Measurements on unstrained LiNbO3 (R-3) find a volume of 11.26 Å³/atom (diffraction). According to optB88-vdW, ilmenite-type LiNbO3 in R-3 (+2% biaxial strain in the (11-20) plane) has a volume of 11.7 Å³/atom.
According to HSE06 hybrid DFT, BaLaNi2Sb2 in P-3m1 has a bulk modulus of 69 GPa.
At the DFT (PBEsol) level, NbHfB2 in Amm2 (on the lattice of NbWB2) shows a resistivity at 300 K of 9.8 μΩ cm.
According to MACE-MPA-0 (machine-learned potential), AuIn2 in Fm-3m (+1% biaxial strain in the (110) plane, other dimensions held) has a lowest optical phonon at the zone centre (negative if imaginary) of 100.5 cm⁻¹.
Experimentally, PdCu (Pm-3m) has a volume of 13.34 Å³/atom (diffraction). According to MACE-MPA-0 (machine-learned potential), B2 PdCu in Pm-3m has a volume of 13.8 Å³/atom.
At the HSE06 hybrid DFT level, Cu2I4Zn in P-42m (remark: without LO-TO splitting) shows a highest zone-center phonon of 170 cm-1.
At the DFT (PBEsol) level, NaRb5S2Te in P4/mmm (remark: doubtful) shows a hole mass (harmonic mean over directions) of 2.145 m_e.
In the lab, unstrained Se2Si (phase not stated) shows a band gap of 2.4 eV. According to HSE06+D3, Se2Si in Ibam (on the lattice of SiS2) has a computed band gap of 2.56 eV.